Volume: calculated and measured

Li2ZrTeO6 (R3)
- experiment: 10.69 Å³/atom (diffraction)
- experiment: 10.70 Å³/atom (diffraction)
- calculated, PBEsol: 10.75 Å³/atom
- calculated, r²SCAN: 10.71 Å³/atom
- calculated, HSE06: 10.65 Å³/atom

octahydridosilsesquioxane (Si2O3H2)
- experiment: 12.79 Å³/atom (100 K, diffraction)
- calculated, r²SCAN+D3(BJ): 11.95 Å³/atom
- calculated, LDA: 11.39 Å³/atom
- calculated, PET-MAD-S 1.6+D3(BJ) (machine-learned potential): 12.32 Å³/atom

Li7P3S11 (P-1)
- experiment: 19.75 Å³/atom (diffraction)
- calculated, r²SCAN: 20.29 Å³/atom
- calculated, r²SCANh: 20.22 Å³/atom

C5H4CdN2O5 (P21/c)
- experiment: 9.79 Å³/atom (295 K, diffraction)
- calculated, r²SCAN+rVV10: 9.36 Å³/atom